[G0W0 from r²SCAN] PdRe2O8 [C222_1]: calculated excess of the least direct gap over the band gap by G0W0, before the exciton = 0.02 eV
[r²SCAN+rVV10] NaCl-type SnSe (100) surface: ionization potential = 4.0 eV [experiment: SnSe (orthorhombic (GeS-type, Pnma)): ionisation energy = 4.92 eV ((100) face, XPS secondary cut-off)]
[G0W0 from r²SCAN] Rb3SbF6 [P21/c], gap: G0W0: calculated least direct gap by G0W0, before the exciton = 7.38 eV
[DFT-r2SCAN] FeAl2N3 [I-4m2]: density = 3.94 g/cm³, energy above competing phases = 48 meV/atom, cohesive energy = 5.46 eV/atom
[r²SCAN, for the best-conducting or the mean polarisation] Ca8Pd [Fm-3m]: energy of the lowest plasmon for the best-conducting or the mean polarisation = 4.26 eV
[DFT-r2SCAN] CaB2C2 [I4/mcm]: shear modulus = 103 GPa, Young's modulus = 248 GPa
[DFT-r2SCAN] Ir6Bi5S2 (10-14) surface [R-3m]: work function = 3.9 eV
[DFT-r2SCAN] FeIr7 [Fm-3m]: volume = 14 Å³ per atom
[DFT-HSE06] Na6MnO4 [P63mc]: calculated least direct gap = 1.96 eV
[DFT-r2SCAN] Zn3As2 [P-42_1m]: formation energy = -0.2 eV per atom [experiment: Zn3As2 (phase not stated): formation enthalpy = -32 kcal/mol (298 K)]
[DFT-r2SCAN] MgMnTeO6 [P-31c]: free path beyond which half of the heat is carried at 300 K by the Boltzmann equation in r2SCAN = 48.7 nm, share of the heat-carrying phonons' scattering that is by four-phonon collisions at 300 K by the Boltzmann equation in r2SCAN = 4.2 %
[AMSET without the carriers' screening of phonons (r²SCAN's bands fitted to HSE06's, with spin-orbit coupling)] Na2SrCaHg2Bi2 [I-42d], temperature: 300, bands: hse06, carriers: holes, doping: 19: mobility of holes at 300 K by AMSET = 406 cm²/(V s), mobility of holes at 300 K by AMSET along the second-best axis = 436 cm²/(V s), share of polar phonons in the pure crystal's scattering of holes at 300 K = 85 %, rate at which polar phonons scatter holes in the pure crystal at 300 K = 20.4 per ps, mobility with 10¹⁹ holes per cm³ at 300 K by AMSET = 297 cm²/(V s), conductivity with 10¹⁹ holes per cm³ at 300 K by AMSET = 479 S/cm
[DFT-PBEsol] Zr3B3N [Cmcm]: formation energy = -1.2 eV per atom
[AMSET (on r²SCAN's bands)] beta-CuSCN [P6_3mc]: mobility of electrons in the photodiode = 15.0 cm²/(V s), mobility of holes in the photodiode = 16.6 cm²/(V s)
[DFT-r2SCAN] GdLuO3 [Pba2] (remark: the magnetic order is undecided): largest atomic moment = 6.85 μB, magnetisation = 0.00 T, lead of parallel spins over the best other order = -2 meV per magnetic atom
[DFT-r2SCAN] AgSn2TeSe2 [I4/mmm]: density = 6.63 g/cm³, cohesive energy = 3.08 eV/atom, states at Fermi level = 0.321 per eV per atom